tetragonal bismuth oxide bromide (space group P4/nmm) by r²SCAN -> electronic contribution to the dielectric constant from r2SCAN 5.93
CsInBr₃ (space group I4/m) by r²SCAN -> electronic contribution to the dielectric constant from r2SCAN 5.02
KTl₂BSe₃ (space group P2₁/m) by r²SCAN -> electronic contribution to the dielectric constant from r2SCAN 6.37
K₂H₄Si₃B₂O₁₂ (space group Fdd2) by r²SCAN -> electronic contribution to the dielectric constant from r2SCAN 2.39
orthorhombic barium metasilicate by r²SCAN -> electronic contribution to the dielectric constant from r2SCAN 2.84
RbLiSi₂O₅ (space group Cc) by r²SCAN -> electronic contribution to the dielectric constant from r2SCAN 2.10
Te₂S₇ (space group C2) by r²SCAN -> electronic contribution to the dielectric constant from r2SCAN 6.77
CsTlHfO₃ (space group Cmcm) by r²SCAN -> electronic contribution to the dielectric constant from r2SCAN 3.63
La₂MnH₇ (space group R3̄m) by r²SCAN -> electronic contribution to the dielectric constant from r2SCAN 5.39
bertrandite (Be₄Si₂O₇(OH)₂) by r²SCAN -> electronic contribution to the dielectric constant from r2SCAN 2.59
Al₃B₂P₄O₁₆(PO₄) (space group I4̄) by r²SCAN -> electronic contribution to the dielectric constant from r2SCAN 2.30
LiScHfO₄ (space group I4̄m2) by r²SCAN -> electronic contribution to the dielectric constant from r2SCAN 3.89
ordered GeSe₀.₅S₀.₅ (space group R3m) by r²SCAN -> electronic contribution to the dielectric constant from r2SCAN 21.87
KH (space group Fm-3m) by r²SCAN -> electronic contribution to the dielectric constant from r2SCAN 2.59
BeGeN₂ (space group P4₁2₁2) by r²SCAN -> electronic contribution to the dielectric constant from r2SCAN 4.78
Cs2BaCaCl6 (space group Fm-3m) by r²SCAN -> electronic contribution to the dielectric constant from r2SCAN 2.52
zinc gallium telluride (space group I4̄2m) by r²SCAN -> electronic contribution to the dielectric constant from r2SCAN 9.31
Cs₂KAg₃P₂ (space group R3̄m) by r²SCAN -> electronic contribution to the dielectric constant from r2SCAN 6.21
CuZn₂AlTe₄ (space group I4̄2m) by r²SCAN -> electronic contribution to the dielectric constant from r2SCAN 8.23
lithium hydride (space group Fm3̄m) by r²SCAN -> electronic contribution to the dielectric constant from r2SCAN 3.89 [experiment: electronic permittivity = 3.61]
Cs₄MoO₄(O₂) (space group C2) by r²SCAN -> electronic contribution to the dielectric constant from r2SCAN 2.81
potassium fluorosilicate (space group P3̄m1) by r²SCAN -> electronic contribution to the dielectric constant from r2SCAN 1.91
Sr₅Cu₂F₁₂ (space group I4/mmm) by r²SCAN -> electronic contribution to the dielectric constant from r2SCAN 2.59
NaH₂BS₃O₁₂ (space group P1) by r²SCAN -> electronic contribution to the dielectric constant from r2SCAN 2.30
α-NaFeO2-type SrHfN₂ by r²SCAN -> electronic contribution to the dielectric constant from r2SCAN 8.57
chalcopyrite beryllium silicon nitride (space group I4̄2d) by r²SCAN -> electronic contribution to the dielectric constant from r2SCAN 4.28
BaCu2ThTe4 (space group C2/m) by r²SCAN -> electronic contribution to the dielectric constant from r2SCAN 8.76
MgF₂·4H₂O (space group I4/m) by r²SCAN -> electronic contribution to the dielectric constant from r2SCAN 1.97
SrAg₂SnSe₄ (space group I222) by r²SCAN -> electronic contribution to the dielectric constant from r2SCAN 7.45
NaCuO (space group I4/mmm) by r²SCAN -> electronic contribution to the dielectric constant from r2SCAN 4.35
MgH₅S₃O₁₁F₃ (space group P1) by r²SCAN -> electronic contribution to the dielectric constant from r2SCAN 2.08
BaAuSeF (space group Cmme) by r²SCAN -> electronic contribution to the dielectric constant from r2SCAN 5.40